When BaSn3 (space group No. 221) is calculated with DFT (PBE), the atomic volume is 31.0 Å^3/atom. When BaSn3 (P63/mmc) is measured, the volume is 30.93 Å³/atom (120 K, diffraction).